Simulation summary

| crystal | space group | case | observed | functional | work function [eV] |
|---|---|---|---|---|---|
| MgPb | Pmma, no. 51 | (001) face, 16.0-Å-thick slab | - | DFT-PBEsol | 3.89 |
| Ta3B2 | P4/mbm, no. 127 | (100) face, 12.4-Å-thick slab | - | DFT-PBE | 4.12 |
| In | Fm-3m, no. 225 | (111) face, 10.7-Å-thick slab | In (phase not stated): work function 4.12 eV (polycrystal or average over low-index faces) | DFT (LDA) | 4.03 |
| TaWS4 | Cm | sheet, 2 layers | - | rev-vdW-DF2 | 5.92 |
| TaWSe4 | - | point defect V_{Se}^{0} (next to 1 Ta and 2 W) in a sheet, 36-atom host supercell | - | vdW-DF | 5.44 |
| 2H-TaS2 | - | two-dimensional crystal, 2L | TaS2 (P63/mmc): work function 5.6 eV | DFT (LDA) | 6.18 |
| FeCoB | Fmmm, no. 69 | (110) face, 3.6-Å-thick slab | - | DFT-PBE | 4.16 |
| MoN | P63/mmc, no. 194 | (11-20) face, 7.0-Å-thick slab | MoN (phase not stated): work function 5.33 eV (capacitor top electrode material) | DFT-PBE | 4.30 |